Simulation summary

DFT (r2SCAN) run on ordered Cd0.8Zn0.2Se in I-4m2, +0.8% uniaxial deformation along [001] finished: cell volume per atom = 28 Å3/atom
PBE+D3(BJ) run on NbTa2Se2Te4 in Cm, -0.75% uniaxial deformation along [001] finished: theoretical energy gap = 0.0 eV
MACE-MPA-0 (machine-learned potential) run on MoNbS3Se in P3m1 (remark: doubtful: it includes the strain energy of another functional's geometry) finished: ΔH_f = -0.9 eV atom⁻¹
MACE-MPA-0 (machine-learned potential) run on ordered Sc0.8Al0.2N in C2/m finished: cell volume per atom = 11 Å3/atom
DFT (PBE) run on SnSi3 in P3m1 finished: cell volume per atom = 24 Å3/atom
PET-OMat-S (machine-learned potential) run on In5As2Sb3 in R3m finished: cell volume per atom = 34 Å3/atom
DFT (PBEsol) run on ordered PbSe0.75Te0.25 in C2/m, +1.5% biaxial strain parallel to (100), zero out-of-plane strain finished: m_e* = 0.12 m0
rev-vdW-DF2 run on ordered Ga0.5Al0.5P in P-4m2, +3% uniaxial deformation along [100] finished: cell volume per atom = 21 Å3/atom
MACE-MPA-0 (machine-learned potential) run on ordered In0.5Ga0.25Al0.25Sb in Pmm2, +2% uniaxial deformation along [010] finished: energy difference ΔE with respect to the unstrained lattice = 2.219 meV per atom, uniaxial stress (+ tensile, − compressive) = 1.069 GPa
DFT (PBEsol) run on Pb2NbSnO6 in I4/m finished: density of states within about 0.2 eV of the Fermi energy = 0.345 states/eV per atom
hybrid DFT (HSE06) run on 2H-tungsten diselenide, -3% (0001) biaxial strain (remark: doubtful: the step to a band edge, which was taken from another method's bands, may not hold here) finished: theoretical energy gap = 1.4 eV [measured: unstrained WSe2 (2H, P63/mmc): band gap = 1.2 eV]
DFT (PBEsol) run on MoTaN2 in P-6m2 finished: density of states within about 0.2 eV of the Fermi energy = 0.522 states/eV per atom, mean carrier speed at the Fermi energy = 3.540 10⁵ m/s